crystal & symmetry & system & method & remark & result & measured \\
\hline
Mn₅SiB₂ & I4/mcm & - & DFT-PBEsol & - & net magnetization 0.81 μB/atom & saturation moment per atom 0.7664 μB (polycrystal, 5 K, SQUID magnetometry) \\
V₃Pd & Fm3̄m & - & DFT (r2SCAN) & - & density 7.70 g cm⁻³; energy relative to competing phases 145 meV per atom; cohesive energy (E_coh) 4.55 eV per atom; density of states at the Fermi level 1.36 per eV per atom & - \\
Zr₃TiTa₈N₁₆ & Amm2 & (100) slab & DFT (r2SCAN) & - & surface energy 1.14 J m-2 & - \\
Ca₄NF₅ & P2/m & - & r2SCAN+rVV10 & - & elastic shear modulus 35 GPa; E-modulus 92 GPa & - \\
Rb₂LiVO₄ & Cmc2₁ & - & DFT (r2SCAN) & - & static dielectric constant for point-charge screening 7.4 & - \\
BaSr₇Cu₈F₃₂ & I422 & - & r2SCAN+U & - & density 4.50 g cm⁻³; energy relative to competing phases 5 meV per atom & - \\
Sr7MgHg8S16 & P-1 & - & HSEsol & - & net magnetization 0.00 μB/atom & - \\
TaNb₆In & Pm3̄ & - & DFT (r2SCAN) & - & net magnetization 0.00 μB/atom & - \\
YB6 & Pm-3m & (111) surface & the study of adsorption in the RPA (on RPBE's orbitals and structures) & - & RPA site-preference energy of CO (top minus best other site) 0.20 eV & - \\
NdCo₉Si₄ & I4/mcm & - & DFT (r2SCAN) & 4f moments left out & maximum on-site magnetic moment 1.65 μ_B; magnetisation μ0M 0.69 T; abs((N_↑ − N_↓)/(N_↑ + N_↓)) at EF 47 %; lowest energy among non-FM spin configurations, referenced to FM 20 meV per magnetic atom & saturation moment per atom 0.251 μB (2 K, magnetisation at 6 T) \\
Hf₂ZrN₄ & C2/m & (101) slab & DFT (r2SCAN) & - & surface energy 1.39 J m-2 & - \\
HgGeS & Pmmn & (010) surface & r2SCAN+rVV10 & perhaps lowered by a distortion & surface energy 0.29 J m-2 & - \\
Tb2Hf2O7 & Fd-3m & - & hybrid DFT (HSE06) & 4f levels left out & calculated minimum vertical gap between the valence and conduction bands 4.81 eV & - \\
BaNiTeO₆ & P312 & - & r2SCAN+U & - & density 5.40 g cm⁻³; energy relative to competing phases 14 meV per atom & - \\
MgZrN₂ & I4₁/amd & - & DFT (r2SCAN) & - & frequency of the lowest Γ-point optical mode 175 cm⁻¹; maximum zone-center phonon frequency without the nonanalytic correction 557 cm⁻¹ & - \\
Cu₂GaAlTe₄ & I4̄ & - & hybrid DFT (HSE06) & - & calculated band gap 1.63 eV & Cu2GaAlTe4 (alloy, I-42d): band gap 1.65 eV (film, optical absorption) \\